r2SCAN+U predicts that Cu11V6O26 (P-1) has a calculated VBM–CBM gap of 1.11 eV. Experiment gives Cu11V6O26 (P-1) a band gap of 1.83 eV (film, spectroscopic ellipsometry).
r2SCAN gives the (010) facet of HfTa3Si2 (Fmm2) a surface formation energy of 2.92 J/m2.
AFQMC on the volume (with the RPA's size correction) predicts that inverse spinel Mg2SnO4 (Imma) has an AFQMC bulk modulus of 141.8 GPa, a V_0 (AFQMC) of 11.54 Å³/atom and an auxiliary-field quantum Monte Carlo correction to the volume of 0.0 %.
HSE06 predicts that HgWO4 (C2/c) has a calculated VBM–CBM gap of 3.74 eV.
r2SCAN+D4 predicts that C4H2ON3ClF6 (P21/c) has a mean atomic volume of 13.6 Å³/atom.
PBEsol+DMFT at 600 K with a fixed double counting gives nickeline (NiAs) (P63/mmc) a percentage of magnetic-ion-derived states at the poorer edge of the DMFT gap E_g, reported as 0 if E_g is zero or set by a wide band of 0.00 %.
PBEsol gives the (11-20) facet of Ti2Ni3Zn (P-3m1) (spin-restricted) a surface formation energy of 1.95 J/m2.
r2SCAN+U predicts that orthorhombic CaVO3 has a net spin moment of 0.00 μ_B/atom.
r2SCAN predicts that W3B2 (P4/mbm) has a mean atomic volume of 11.5 Å³/atom.
r2SCAN predicts that the (11-22) facet of Zr5AlSn3 (P63/mcm) has a surface formation energy of 1.59 J/m2.
PBEsol+DMFT at 600 K gives Sr3CuRhO6 (C2/c) a percentage of magnetic-ion-derived states at the poorer edge of the DMFT gap E_g, reported as 0 if E_g is zero or set by a wide band of 60 %.
PBEsol+DMFT at 600 K, paramagnetic gives NiTi2O5 (Cmcm) a largest DMFT instantaneous on-site magnetic moment (z component) of 1.90 μB, a DMFT long-time local moment along one axis in the paramagnetic state, maximum over sites of 1.85 μB and an E_g (DMFT, paramagnetic) of 2.3 eV.